- SnSi<sub>5</sub> in I-4m2, +3% isotropic strain within the (001) plane: B3LYP theoretical smallest valence-to-conduction band gap at the same k-point 1.305 eV
- GaAlN2 in R3m, at 1.5 GPa: PBEsol+SOC theoretical smallest valence-to-conduction band gap at the same k-point 2.800 eV
- MgGeN2 in P3m1, +1.5% biaxial strain in the (0001) plane: r2SCAN+D3(BJ) theoretical smallest valence-to-conduction band gap at the same k-point 0.455 eV; vs experiment: MgGeN2 (Pna21): band gap = 4.28 eV (film, optical transmittance)
- antifluorite Li<sub>2</sub>O, under 9 GPa pressure: HSE06@PBE theoretical smallest valence-to-conduction band gap at the same k-point 7.846 eV
- CaHgO<sub>2</sub> in R-3m: HSE06@PBE theoretical smallest valence-to-conduction band gap at the same k-point 4.351 eV
- Al<sub>2</sub>BP<sub>3</sub> in I-4m2: HSE06@PBE theoretical smallest valence-to-conduction band gap at the same k-point 1.809 eV
- LiI in Fm-3m, -0.75% biaxial strain in the (001) plane: HSE06@PBE theoretical smallest valence-to-conduction band gap at the same k-point 5.485 eV; vs experiment: unstrained LiI (Fm-3m): band gap = 6.0 eV
- Li3As in Fm-3m: PBE theoretical smallest valence-to-conduction band gap at the same k-point 2.504 eV
- NaNCO in R3m, under 8 GPa pressure: GW (G₀W₀@PBE) theoretical smallest valence-to-conduction band gap at the same k-point 8.088 eV
- Zn<sub>2</sub>SSe in P3m1: WC theoretical smallest valence-to-conduction band gap at the same k-point 1.428 eV
- wurtzite ZnS: r2SCAN theoretical smallest valence-to-conduction band gap at the same k-point 2.794 eV; vs experiment: band gap = 3.91 eV (2H, 2 K, gap at Gamma)
- AlB<sub>2</sub>N<sub>2</sub>P in I-4m2: PBE theoretical smallest valence-to-conduction band gap at the same k-point 1.244 eV
- SnSi3 in P-4m2: HSE06 theoretical smallest valence-to-conduction band gap at the same k-point 1.028 eV
- AlBN2 in P-4m2: revTPSS theoretical smallest valence-to-conduction band gap at the same k-point 3.023 eV
- Ruddlesden-Popper Sr<sub>2</sub>TiO<sub>4</sub>, uniaxial strain ε = -1.5% along [001]: PBEsol theoretical smallest valence-to-conduction band gap at the same k-point 2.093 eV
- rock-salt SrO in Fm-3m: GW (G₀W₀@PBEsol) theoretical smallest valence-to-conduction band gap at the same k-point 5.131 eV; vs experiment: smallest direct gap = 5.79 eV (NaCl type, single crystal, 2 K, direct gap at X point)
- GaN, -2.25% (0001) biaxial strain, out-of-plane dimension fixed: r2SCAN+D3(BJ) theoretical smallest valence-to-conduction band gap at the same k-point 2.748 eV; vs experiment: unstrained GaN (wurtzite, P63mc): band gap = 3.44 eV (300 K)
- B<sub>2</sub>NP in Amm2, uniaxial strain ε = -1.5% along [100]: HSEsol theoretical smallest valence-to-conduction band gap at the same k-point 1.921 eV
- ZnSiN<sub>2</sub> in P3m1, +2% (0001) biaxial strain, out-of-plane dimension fixed: HSE06@PBE theoretical smallest valence-to-conduction band gap at the same k-point 2.018 eV
- hexagonal diamond Si in P63/mmc: PBE theoretical smallest valence-to-conduction band gap at the same k-point 1.043 eV; vs experiment: Si (diamond, Fd-3m): smallest direct gap = 3.3 eV (300 K)
- GaAs: B3LYP theoretical smallest valence-to-conduction band gap at the same k-point 1.470 eV; vs experiment: band gap = 1.42 eV (298 K, direct)
- 3R-CuAlO<sub>2</sub>: r2SCAN theoretical smallest valence-to-conduction band gap at the same k-point 2.906 eV
- marcasite FeTe2 in Pnnm: PBEsol (remark: doubtful: the gap is so narrow that the bands may be crossed or inverted) theoretical smallest valence-to-conduction band gap at the same k-point 0.623 eV
- CdZnS2 in P-4m2, at 1 GPa: GW (G₀W₀@PBE) theoretical smallest valence-to-conduction band gap at the same k-point 2.441 eV